First-principles data

LDA gives cubic Laves phase ZrFe₂ a spin moment per Zr atom of 0.11 μ_B and a spin moment per Fe atom of 1.21 μ_B. Experimentally, it has an ordered moment of -0.32 μB (single crystal, for Zr, 4.2 K, polarized and unpolarized neutron diffraction) and an ordered moment of 1.56 μB (MgCu2 type, for Fe).

r2SCAN0 gives Li₂ZnSnSe₄ (Pc, monoclinic) (geometry optimized with r2SCAN) a calculated band-gap energy of 3.5 eV. In experiments on it, the band gap is 1.87 eV (monoclinic).

B3LYP gives europium iron garnet (EuIG) an enthalpy of formation of -2.4 eV per atom.

revPBE predicts that zinc-blende cuprous bromide has an ion-clamped dielectric constant of 5.90. Experimentally, it has an electronic permittivity of 4.062.

vdW-DF3-opt2 predicts that NdN (Fm-3m) has an enthalpy of formation of -1.6 eV per atom. Experiment gives it a formation enthalpy of -327 kJ/mol (rock salt).

r2SCAN gives tetragonal barium acetylide a volume per atom of 24 Å3/atom.

PBE+D3 gives SrMg₃SiN₄ (I4₁/a, tetragonal) a lattice parameter along the a axis of 11.483 angstrom and a cell parameter along the c axis of 13.518 angstrom. Experimentally, it has a = 11.495, c = 13.512 Å (293 K, diffraction).

rVV10 gives Sc₅Sn₃ (P6₃/mcm, hexagonal) an enthalpy of formation of -0.6 eV per atom.

HSE06 gives Cu₂ZnSnS₄ (copper zinc tin sulfide) (I4̄, tetragonal) an enthalpy of formation of -0.6 eV per atom. In experiments on it, the formation enthalpy is -467.6 kJ/mol.

HSEsol predicts that Au2HfAl (Fm-3m) has a volume per atom of 17 Å3/atom.

RPBE predicts that RbCaF₃ (rubidium calcium trifluoride) (Pm3̄m, cubic) has a B0 of 40 GPa. Experiment gives RbCaF3 (Pm-3m) a bulk modulus of 50.33 GPa (perovskite, 298 K, adiabatic, ultrasonic pulse).

B3LYP predicts that Cs₃Bi₂I₆Cl₃ (P3̄m1, trigonal) (remark: it relaxed far from the starting structure) has a lattice parameter along the a axis of 8.565 angstrom and a cell parameter along the c axis of 10.973 angstrom. Measurements on it find a = 8.244, c = 10.034 Å (trigonal layered <111> halide perovskite, 300 K, synchrotron powder XRD refinement).

r2SCAN+rVV10 gives C15 ScCo₂ a volume per atom of 14 Å3/atom. Experimentally, it has a volume of 13.63 Å³/atom (diffraction).

r2SCAN+D3 predicts that NbMn₂ Laves phase has a spin moment per Nb atom of 0.00 μ_B and a spin moment per Mn atom of 2.89 μ_B.

r2SCANh predicts that α-caesium chloride has a calculated band-gap energy of 6.6 eV. Measurements on it find a band gap of 8.3 eV.

HSE06+D3 gives monoclinic CDP (P2₁/m, monoclinic) a C33 of 40.5 GPa, a C44 of 10.8 GPa and a C66 of 9.4 GPa.

revTPSS gives rock-salt sodium fluoride an enthalpy of formation of -2.7 eV per atom. When it is measured, the formation enthalpy is -576.6 kJ/mol (villiaumite).

r2SCANh predicts that OsTe₂ (osmium ditelluride) (Pa3̄, cubic) has a calculated direct band gap of 0.67 eV.

r2SCAN+rVV10 gives LuNiC₂ (Amm2, orthorhombic) a longitudinal wave velocity vl of 5.94 km s⁻¹, a vT of 3.45 km s⁻¹ and a Debye temperature θD of 503 K. Experiment gives LuNiC2 (monoclinic CDW superstructure, Cm) a Debye temperature of 500 K (single crystal, calorimetric, low temperature specific heat).

PBEsol predicts that alpha-TiPt has an enthalpy of formation of -0.9 eV per atom.

LDA gives β-lithium gallium oxide an enthalpy of formation of -2.3 eV per atom.

PBE0 gives rutile zinc difluoride (P4₂/mnm, tetragonal) a volume per atom of 12 Å3/atom. Experiment gives ZnF2 (P42/mnm) a volume of 11.56 Å³/atom (diffraction).

PBE+D3 predicts that C11b tungsten silicide has a C33 of 578 GPa, a C44 of 217 GPa and a C66 of 222 GPa. Experimentally, it has a C33 of 552.3 GPa, a C44 of 211.6 GPa and a C66 of 217.5 GPa.

r2SCANh gives spinel tin(IV) nitride (Fd3̄m, cubic) a B0 of 198 GPa. In experiments on it, the bulk modulus is 149 GPa (γ, spinel, equation of state).